Q: What does hybrid DFT (HSE06) give for Mn2P2O7 (P2_1/c, monoclinic) (-0.8% (001) biaxial strain) (remark: not the ground state)?
A: The largest on-site spin moment is 4.603 Bohr magnetons.

Q: What does DFT (LDA) give for PtReS3Se (P3m1, trigonal) (remark: doubtful: it includes the strain energy of another functional's geometry)?
A: The enthalpy of formation is -0.2 eV per atom.

Q: What does PBE+D3(BJ) give for In2BSb3 (Imm2, orthorhombic) (uniaxial strain ∥ [001]: +1.2%)?
A: The atomic volume is 29 A^3/atom.

Q: What does GFN1-xTB (tight binding) give for bcc Nb (-1% (001) biaxial strain)?
A: The atomic volume is 19 A^3/atom.
In the lab, unstrained Nb (Im-3m) shows a volume of 18.07 Å³/atom (diffraction).